Simulation summary

Formula; Space group; Case; Functional; Remark; Net magnetic moment [μB per atom]; measured
Heusler Co2FeGe; Fm-3m; -; MGGAC; -; 1.50; net moment 1.44 μB/atom
CoRhCl6; R-3; at 6 GPa; r2SCAN meta-GGA; doubtful: the run may have ended in a false, metastable or unconverged electronic or spin state; 0.49; -
copper chromate; No. 63; [100] axis strained by +1.6%, remaining dimensions unchanged; DFT (PBEsol); -; 0.17; -
Pt2ZrVS8; No. 156; -; HSE06+D3(BJ); -; 0.09; -
stannite InMn2CuSe4; -; uniaxial strain ε = +1% along [110]; HSE06 hybrid DFT; -; 0.00; -
MgReS4; Cmmm; -; r2SCAN meta-GGA; -; 0.15; -
Sb2RuFeO6; No. 8; -; r2SCAN meta-GGA; -; 0.60; -
NiMn2TiO6; R3; -; r2SCAN meta-GGA; -; 0.60; -
Cu3Ti; No. 221; lattice fixed to that of TiPd3; r2SCAN meta-GGA; -; 0.46; -
cesium tetrafluoromanganate(II); No. 139; -; WC; -; 0.71; -
CmO2; No. 225; ε_biax = -1.5% in the (111) plane, all other strains zero; DFT (PBEsol); -; 2.00; -
C14H8Fe2N6O4S4; No. 2; -; rVV10; -; 0.05; -
NiCs3O2; No. 136; -; rSCAN; -; 0.17; -
Ir3MnO8; No. 166; uniaxial strain ε = -1% along [11-20]; rev-vdW-DF2; -; 0.20; -
Au9Fe7; No. 139; -; r2SCAN meta-GGA; not the ground state; 0.18; -
ordered Ba0.5Sr0.5CoO3; No. 187; -; DFT (PBEsol); -; 0.20; -